Simulation summary

With PET-MAD-S 1.6+D3(BJ) (machine-learned potential), we obtain for an O6 Ra1 Sb2(11-20) slab (P-31m) (8.0 Å thick film) a surface energy of 1.34 J/m2.

Calculations on the (001) surface of Ag2Cu (Fmmm) (16.4 Å film) with PBEsol yield a mean distance to the nearest neighbour of 2.668 Å, a distance between the film's outermost nuclei of 14.39 Å and a shortest distance between two atoms of 2.447 Å.

With r²SCAN, we obtain for a Hf3 Mn2 Pd1(101) slab (P4/mmm) (9.0 Å thick film) a mean distance to the nearest neighbour of 2.702 Å, a distance between the film's outermost nuclei of 8.603 Å and a shortest distance between two atoms of 2.560 Å.

Calculations on a Cu1 Ta2 W1(110) slab (P4/mmm) (4.6 Å thick film) with HSE06 yield a calculated band gap of 0.00 eV.

With r²SCAN, we obtain for a half-Heusler HfPtPb(110) slab (9.1 Å thick film) a surface energy of 1.60 J/m2.

With AM05, we obtain for a Sn-for-Al substitution (Sn_{Al}) (site 1 of 2) in Al2 Ca1 O4 (P21/m) (1 out of 8) (remark: doubtful: it includes the strain energy of another functional's geometry) a substitution energy of 6.16 eV.

Calculations on a S-for-O substitution (S_{O}) in Ag1 Al1 O2 (P63/mmc) (1 out of 16) with SCAN yield a calculated widest gap near the Fermi level of 1.814 eV and a calculated gap between filled and empty levels of 1.814 eV. In the lab, undoped Ag1 Al1 O2 (Pna21) shows a band gap of 2.8 eV (powder).

With r²SCAN, we obtain for a (10-10)-oriented film of Ag5 Al1 (approximately 9 Å in thickness, {11-20}-oriented in the parent hexagonal frame, copper in place of the outermost silver) a calculated band gap of 0.00 eV.

Calculations on a neutral missing W atom (v_{W}) (next to 2 Mo and 6 W) in Mo1 W8 (I4/mmm) (27 atoms per supercell) with r2SCAN+SOC yield a density of states within about 0.4 eV of the Fermi level of 0.491 states/eV per atom.

With LDA, we obtain for Mn substituting for Sn in D019 Ti3Sn (P63/mmc) (25% Mn) a density of states within about 0.4 eV of the Fermi level of 1.316 states/eV per atom, a spin polarisation near the Fermi level of 3.50 %, a net spin moment of the cell of 4.233 μB and a largest spin moment on one atom of 3.788 μB.

Calculations on As1 Au1 Cs5 P1 (R3m) with HSE06 yield a calculated band gap of 1.44 eV.

With LDA, we obtain for a free-standing 2D crystal of Al2 S2 Se1 (C2/m) (1L) (remark: doubtful: it includes the strain energy of another functional's geometry) an energy of formation of -0.97 eV/atom.